Simulation summary

GaNi9Sc2 in P4/mmm, #123, ε_biax = +1.2% in the (001) plane by PBEsol → unit-cell parameter a 3.678 Å, c-axis length 10.55 Å, volumetric mass density 8.006 g cm⁻³, mean nearest-neighbour (NN) spacing 2.520 Å, d_min(Ni–first shell) 2.458 Å, longest Ni–neighbour distance in the first coordination sphere 2.601 Å
Y2S3 in Fddd by r2SCAN → unit-cell parameter a 7.953 Å, cell length b 11.10 Å, c-axis length 23.59 Å, volumetric mass density 3.496 g cm⁻³, mean nearest-neighbour (NN) spacing 2.722 Å, d_min(Y–first shell) 2.713 Å; vs measured: Y2S3 (monoclinic, P21/m): density 3.91 g/cm³
ordered Ga0.2In0.8As0.2Sb0.8 in R3m, #160, under uniaxial strain of +1% in the [0001] direction by r2SCAN → unit-cell parameter a 4.515 Å, c-axis length 56.01 Å, volumetric mass density 5.497 g cm⁻³, mean nearest-neighbour (NN) spacing 2.751 Å, d_min(In–first shell) 2.661 Å, longest In–neighbour distance in the first coordination sphere 2.843 Å
Ga2Mg5Bi in I4/mmm by r2SCAN → unit-cell parameter a 6.303 Å, c-axis length 8.649 Å, volumetric mass density 4.543 g cm⁻³, mean nearest-neighbour (NN) spacing 3.105 Å, d_min(Mg–first shell) 3.105 Å, longest Mg–neighbour distance in the first coordination sphere 3.151 Å
Ni2Co3RuTa2 in Cmmm, #65 by r2SCAN → unit-cell parameter a 7.351 Å, cell length b 7.409 Å, c-axis length 3.660 Å, volumetric mass density 12.61 g cm⁻³, mean nearest-neighbour (NN) spacing 2.574 Å
ordered Mg0.5Zn0.5Pt3 in Fm-3m, #225, ε_biax = -2.4% in the (111) plane by r2SCAN → unit-cell parameter a 7.751 Å, volumetric mass density 18.00 g cm⁻³, mean nearest-neighbour (NN) spacing 2.699 Å, d_min(Mg–first shell) 2.699 Å, longest Mg–neighbour distance in the first coordination sphere 2.781 Å, ε⊥ (normal to the (111) plane) 1.979 %
VAg3Sc3Te8 in R-3m, #166 by PBEsol → unit-cell parameter a 7.978 Å, c-axis length 21.44 Å, volumetric mass density 6.450 g cm⁻³, mean nearest-neighbour (NN) spacing 2.842 Å, d_min(Ag–first shell) 2.938 Å, longest Ag–neighbour distance in the first coordination sphere 2.946 Å
CeSF in P4/nmm, +1.5% biaxial strain in the (001) plane by PBEsol → unit-cell parameter a 3.939 Å, c-axis length 6.805 Å, volumetric mass density 6.013 g cm⁻³, mean nearest-neighbour (NN) spacing 2.632 Å, d_min(S–first shell) 2.823 Å, longest S–neighbour distance in the first coordination sphere 3.452 Å; vs measured: unstrained CeSF (PbFCl type, P4/nmm): a = 4 Å (X-ray powder diffraction); unstrained CeSF (tetragonal PbFCl type, P4/nmm): density 5.678 g/cm³ (X-ray density)
Ge8SiC7 in P3m1, at 2 GPa by r2SCAN+rVV10 → unit-cell parameter a 2.903 Å, c-axis length 28.98 Å, volumetric mass density 5.442 g cm⁻³, mean nearest-neighbour (NN) spacing 1.886 Å, d_min(Si–first shell) 1.829 Å, longest Si–neighbour distance in the first coordination sphere 1.829 Å
anatase (TiO2), ε_biax = +1% in the (001) plane by PBEsol → unit-cell parameter a 3.811 Å, c-axis length 9.423 Å, volumetric mass density 3.876 g cm⁻³, mean nearest-neighbour (NN) spacing 1.944 Å, d_min(Ti–first shell) 1.944 Å, longest Ti–neighbour distance in the first coordination sphere 1.974 Å; vs measured: unstrained TiO2 (anatase, I41/amd): a = 3.784, c = 9.507 Å, density 3.87 g/cm³
Al4Ga2LuP7 in Imm2, #44 by r2SCAN → unit-cell parameter a 3.914 Å, cell length b 3.915 Å, c-axis length 39.36 Å, volumetric mass density 3.520 g cm⁻³, mean nearest-neighbour (NN) spacing 2.393 Å, d_min(Ga–first shell) 2.378 Å
CoPtPdNi5 in P4/mmm, -0.5% uniaxial strain along [110] by PBEsol → unit-cell parameter a 3.658 Å, c-axis length 6.931 Å, volumetric mass density 11.71 g cm⁻³, mean nearest-neighbour (NN) spacing 2.467 Å, d_min(Ni–first shell) 2.429 Å, longest Ni–neighbour distance in the first coordination sphere 2.614 Å
SnW3V2 in Cmmm, #65 by r2SCAN → unit-cell parameter a 4.372 Å, cell length b 13.07 Å, c-axis length 3.291 Å, volumetric mass density 13.64 g cm⁻³, mean nearest-neighbour (NN) spacing 2.687 Å
Au2Cu2Ni5 in Immm, #71, ε_biax = -2% in the (001) plane by PBEsol → unit-cell parameter a 3.530 Å, cell length b 7.574 Å, c-axis length 7.993 Å, volumetric mass density 12.65 g cm⁻³, mean nearest-neighbour (NN) spacing 2.479 Å, d_min(Ni–first shell) 2.441 Å
WYO4 in Cmmm, #65 by r2SCAN → unit-cell parameter a 6.807 Å, cell length b 6.952 Å, c-axis length 3.305 Å, volumetric mass density 7.151 g cm⁻³, mean nearest-neighbour (NN) spacing 2.004 Å, d_min(W–first shell) 1.895 Å
ZrSn2S4Te2 in P-3m1, #164, under uniaxial strain of -0.75% in the [11-20] direction by r2SCAN+rVV10 → unit-cell parameter a 3.795 Å, c-axis length 18.82 Å, volumetric mass density 5.062 g cm⁻³, mean nearest-neighbour (NN) spacing 2.665 Å, d_min(S–first shell) 2.592 Å, longest S–neighbour distance in the first coordination sphere 2.623 Å
C26H10F2N4S2 in P-1, #2, at 3 GPa by HSE06+D3 → unit-cell parameter a 6.673 Å, cell length b 7.513 Å, c-axis length 8.767 Å, volumetric mass density 1.843 g cm⁻³, mean nearest-neighbour (NN) spacing 1.215 Å, d_min(H–first shell) 1.075 Å; vs measured: C26H10F2N4S2 (P-1): a = 7.161, b = 7.949, c = 9.108 Å (on the paper's own axes)
YMn2B6 in Immm by r2SCAN → unit-cell parameter a 3.102 Å, cell length b 6.418 Å, c-axis length 8.229 Å, volumetric mass density 5.346 g cm⁻³, mean nearest-neighbour (NN) spacing 1.922 Å
ZnCaSi in P6_3/mmc, #194, ε_biax = -2.25% in the (0001) plane by r2SCAN → unit-cell parameter a 4.103 Å, c-axis length 8.461 Å, volumetric mass density 3.596 g cm⁻³, mean nearest-neighbour (NN) spacing 2.638 Å, d_min(Zn–first shell) 2.369 Å, longest Zn–neighbour distance in the first coordination sphere 2.369 Å
La2Hf2O5Se2 in I4/mmm, -0.75% biaxial strain in the (001) plane by r2SCAN → unit-cell parameter a 4.020 Å, c-axis length 24.96 Å, volumetric mass density 7.185 g cm⁻³, mean nearest-neighbour (NN) spacing 2.300 Å, d_min(Hf–first shell) 1.926 Å, longest Hf–neighbour distance in the first coordination sphere 2.075 Å
SnTlSbBr6 in P312, #149, ε_biax = -1.2% in the (0001) plane by HSE06 → unit-cell parameter a 7.396 Å, c-axis length 7.454 Å, volumetric mass density 4.347 g cm⁻³, mean nearest-neighbour (NN) spacing 2.892 Å, d_min(Sb–first shell) 2.810 Å, longest Sb–neighbour distance in the first coordination sphere 2.810 Å
ordered Ta0.5Nb0.5Co2 in P6_3mc, #186, nonmagnetic calculation by PBEsol → unit-cell parameter a 4.695 Å, volumetric mass density 11.58 g cm⁻³, mean nearest-neighbour (NN) spacing 2.470 Å
Y4N2STeSe in P1 by HSE06 → unit-cell parameter a 13.52 Å, cell length b 3.952 Å, c-axis length 10.28 Å, volumetric mass density 4.989 g cm⁻³, mean nearest-neighbour (NN) spacing 2.404 Å
MnAg3Sc3Se8 in R-3m, #166 by r2SCAN → unit-cell parameter a 7.694 Å, c-axis length 20.07 Å, volumetric mass density 5.544 g cm⁻³, mean nearest-neighbour (NN) spacing 2.664 Å
Ni6FeV6 in R-3m, #166 by PBE → unit-cell parameter a 4.639 Å, c-axis length 24.98 Å
ferroelectric thiourea (CH4N2S) by HSE06+D3 → unit-cell parameter a 8.459 Å, cell length b 5.496 Å, c-axis length 7.519 Å, volumetric mass density 1.446 g cm⁻³, mean nearest-neighbour (NN) spacing 1.139 Å; vs measured: a = 8.519 Å (123 K, diffraction, on the paper's own axes)
ZnLaGe2 in P2_1/m, #11 by PBEsol → unit-cell parameter a 4.405 Å, cell length b 4.447 Å, c-axis length 8.767 Å, volumetric mass density 6.981 g cm⁻³, mean nearest-neighbour (NN) spacing 2.639 Å, conventional unit cell angle β 104.5 °
V5Ge3 in P6_3/mcm, #193 by r2SCAN (remark: doubtful) → unit-cell parameter a 7.262 Å, c-axis length 4.945 Å, volumetric mass density 6.950 g cm⁻³, mean nearest-neighbour (NN) spacing 2.479 Å, d_min(Ge–first shell) 2.481 Å, longest Ge–neighbour distance in the first coordination sphere 2.951 Å; vs measured: a = 7.29 Å (Mn5Si3 type)
Pt10CdIn in Cmmm, -0.8% biaxial strain in the (001) plane by r2SCAN → unit-cell parameter a 3.983 Å, cell length b 11.95 Å, c-axis length 7.974 Å, volumetric mass density 19.06 g cm⁻³, mean nearest-neighbour (NN) spacing 2.786 Å, d_min(In–first shell) 2.800 Å
V2ZrSe4 in Cm, #8 by r2SCAN → unit-cell parameter a 13.64 Å, cell length b 3.772 Å, c-axis length 6.488 Å, volumetric mass density 5.684 g cm⁻³, mean nearest-neighbour (NN) spacing 2.612 Å, conventional unit cell angle β 117.0 °
COS in R3m, at 0.5 GPa by HSE06+D3 → unit-cell parameter a 6.149 Å, c-axis length 5.797 Å, volumetric mass density 1.577 g cm⁻³, mean nearest-neighbour (NN) spacing 1.290 Å, d_min(C–first shell) 1.161 Å, longest C–neighbour distance in the first coordination sphere 1.161 Å; vs measured: COS (F0_2, R3m) at ambient pressure: a = 6.21, c = 5.87 Å (below 135 K)
Sn2InNi4Sb in I4/mmm, #139 by r2SCAN → unit-cell parameter a 5.203 Å, c-axis length 10.47 Å, volumetric mass density 8.302 g cm⁻³, mean nearest-neighbour (NN) spacing 2.598 Å